Simulation summary

r2SCAN predicts that Cr6AgSe8 [R-3] (on the lattice of Mo6AgSe8) has a mean distance to the closest neighbouring atom of 2.449 angstrom and an average Cr-site bond length (9 nearest neighbors) of 2.507 angstrom.

r2SCAN predicts that Mg₄CaBaSb₄ [Cmmm] has a theoretical minimum direct energy gap of 0.784 eV.

In the lab, NiSrF6 (R-3m) shows a volume of 12.02 Å³/atom (diffraction). r2SCAN predicts that NiSrF₆ [R3̄] has a volume of 13.3 Å³ per atom.

PBEsol predicts that Sn₂PbTe₃ [Immm] has a volume of 31.9 Å³ per atom.

HSE06 predicts that LiZrCoPb [P42/mmc] has a theoretical VBM–CBM gap of 0.00 eV.

r2SCAN predicts that Zn₄IrMn [C2/m] (+0.5% uniaxial deformation along [100]) has a density of states within about 0.4 eV of the Fermi energy of 0.226 states/eV per atom, a maximum local spin moment of 4.000 μB, a ΔE vs. the undeformed cell of 0.186 meV/atom and a uniaxial stress (tension positive) of 0.891 GPa.

r2SCAN gives WTiRb₂N₄ [I4̄] ((001)-plane biaxial strain: +2%) a volume of 19.0 Å³ per atom.

LDA gives monoclinic benzene (C₆H₆) [P2₁/c] (under an applied pressure of 3 GPa) (remark: doubtful) a hole effective mass (harmonic mean over directions) of 1.778 m0.

rVV10 predicts that SnMo2Se4Te2 [Cm] has a formation energy of -0.23 eV/atom.

rVV10 gives C₆H₃F₅O₃Se [P1̄] a theoretical VBM–CBM gap of 3.30 eV.

In the lab, unstrained Sr2Ta2O7 (Cmcm) shows a band gap of 4.6 eV. M06-SX gives strontium pyrotantalate (Sr₂Ta₂O₇) [Cmc2₁] ((001) biaxial strain, ε∥ = +3%, ε⊥ = 0) a theoretical minimum direct energy gap of 4.866 eV.

MACE-MPA-0 (machine-learned potential) predicts that ordered Mg₀.₆₂₅Cd₀.₃₇₅ [Cmmm] has a volume of 21.9 Å³ per atom.

revTPSS gives Bi₂Hf₆P [P6̄2m] a density of states within about 0.2 eV of the Fermi energy of 0.722 states/eV per atom.

r2SCAN predicts that a 2D sheet of SnHfSSe₃ (constrained to the TiSnSSe₃ lattice) has a vacuum work function of 6.05 eV.

HSE06 gives Al₄InAs₄Sb [I4̄m2] ((001)-plane biaxial strain: +0.8%) a unit cell dimension a of 4.174 angstrom, a c of 29.07 angstrom, a ρ of 4.224 g cm⁻³, a mean distance to the closest neighbouring atom of 2.516 angstrom, a shortest center-to-vertex distance in the In coordination polyhedron of 2.623 angstrom and a longest In bond length in the first coordination shell of 2.623 angstrom.

PET-OMat-S (machine-learned potential) gives LaKTe₄ [P4/nbm] an isotropic shear modulus μ (Hill approximation) of 12.62 GPa, a Young's modulus (Voigt–Reuss–Hill average) of 32.10 GPa, an elastic tensor component C11 of 46.05 GPa, an elastic tensor component C12 of 27.25 GPa, an elastic tensor component C13 of 10.76 GPa and an elastic tensor component C33 of 31.34 GPa.